Computed values

Compound, Space group, System, experiment, Functional, Remark, Result
BN, F-43m, +2.4% uniaxial strain along [111], -, PBEsol, -, "E_strain 9.731 meV atom⁻¹; σ (uniaxial, tension positive) 21.82 GPa"
K6O2S, P-31m, at 3 GPa, -, SG4, -, wavenumber of the lowest-lying optical phonon at the Brillouin zone centre (negative if imaginary) -49.97 cm⁻¹
GeSnO4, P2_1/c, -, -, r²SCAN+D3(BJ)-ATM, -, mean atomic volume 10.6 A^3/atom
AgLi3Si2O6, P2_1, -, -, HSE06, -, formation energy per atom -2.27 eV atom⁻¹
Ga2NiHf6, P-62m, -, -, HSE12s, -, mean atomic volume 19.5 A^3/atom
MgZn4Se5, I-4, -, -, LDA, -, formation energy per atom -0.71 eV atom⁻¹
Ga4La4O4Se3S5, Pm, -, -, HSE12s+SOC, -, calculated band gap Eg 2.90 eV
Pt5Os, Cmmm, -, -, r²SCAN+rVV10, -, mean atomic volume 14.9 A^3/atom
GaAuHf, F-43m, ε_biax = +2% in the (001) plane, -, HSE06, -, calculated band gap Eg 0.66 eV
HgAg2Se4, I4_1/a, -, -, HSE06, without LO-TO splitting, highest Γ-point phonon frequency 248 cm⁻¹
Ga2LuGe2, I4/mmm, -, -, HISS, -, calculated band gap Eg 0.00 eV
CuMgO2, Cmme, uniaxial strain ∥ [010]: -1.5%, -, r2SCAN, -, wavenumber of the lowest-lying optical phonon at the Brillouin zone centre (negative if imaginary) 143.0 cm⁻¹
Cd4Hg2S3Se3, Cm, -, -, r2SCAN, -, formation energy per atom -0.60 eV atom⁻¹
Ag8Mo, I4/mmm, -, -, HSE06, -, formation energy per atom 0.26 eV atom⁻¹
YLaO3, P6_3/mmc, -, -, HSE06, -, calculated band gap Eg 4.89 eV
CsH2I, Pmmn, -, -, PBEsol+D3(BJ), -, wavenumber of the lowest-lying optical phonon at the Brillouin zone centre (negative if imaginary) -185.9 cm⁻¹
ZrY2P3, I4/mmm, -, -, TPSS, -, mean density of states in a window of roughly ±0.2 eV centred on EF 0.261 states/eV per atom
TiSe2, Pbcn, -2.4% biaxial strain in the (001) plane, "unstrained TiSe2 (1T, normal state (1x1x1), P-3m1): band gap 0.08 eV (300 K, ARPES)", rev-vdW-DF2, -, calculated band gap Eg 0.00 eV
Pt3NiNb2, C2, -, -, PET-OMat-S (machine-learned potential), -, Voigt–Reuss–Hill shear modulus 97.98 GPa; VRH-averaged elastic modulus E 256.1 GPa; max. Γ phonon freq. (computed cell) 243.0 cm⁻¹; energy relative to the composition-weighted average of NbPt2 and NbNi2 in their Immm forms -7.798 meV atom⁻¹; Poisson's ratio (Voigt–Reuss–Hill average) 0.307; polycrystalline longitudinal sound velocity 4.870 km/s
Ga6Ir2CeLa, Amm2, ε_biax = +2% in the (001) plane, -, HISS, -, mean density of states in a window of roughly ±0.2 eV centred on EF 0.498 states/eV per atom; E_strain 4.915 meV atom⁻¹; half-trace of the in-plane stress tensor (compression negative) 2.039 GPa
Ga4AlP2Bi3, Cm, -, -, HSE12s, -, mean atomic volume 26.6 A^3/atom
Cd6S5Se, P3m1, -, -, OFR2, -, CBM effective mass 0.12 m₀
Ti3C2N, P-3m1, -, -, r²SCAN-L, -, mean density of states in a window of roughly ±0.2 eV centred on EF 0.236 states/eV per atom
InAl2P3, Immm, on the lattice of GaAl2P3, -, HSE06, -, mean density of states in a window of roughly ±0.2 eV centred on EF 0.305 states/eV per atom
NiO2F2, P-1, fixed PdO2F2 cell, -, r²SCAN+rVV10, -, avg. NN distance rNN 1.637 Å; average of the 6 shortest interatomic distances from the Ni site 1.976 Å
CsZn4P3, R-3m, -, -, r2SCAN, -, calculated Eg^dir 0.880 eV
GaAl2B2P5, Cm, "[010] axis strained by +4.5%, remaining dimensions unchanged", -, rSCAN, -, calculated Eg^dir 1.091 eV
Zn2Sr2O2SeTe, P3m1, -, -, r²SCAN+D4, doubtful: it includes the strain energy of another functional's geometry, formation energy per atom -1.93 eV atom⁻¹
B2 NiMn, Pm-3m, -, -, r²SCAN+SOC, -, net spin moment 2.38 μB/atom
InAg2Au, Pmmm, -, -, PET-MAD-S 1.6 (machine-learned potential), -, formation energy per atom -0.10 eV atom⁻¹
MoTaNb2, C2/m, -, -, HSE06, -, calculated band gap Eg 0.00 eV
CaCdHf2O6, Imm2, -, -, MACE-MPA-0 (machine-learned potential), without LO-TO splitting, highest Γ-point phonon frequency 760 cm⁻¹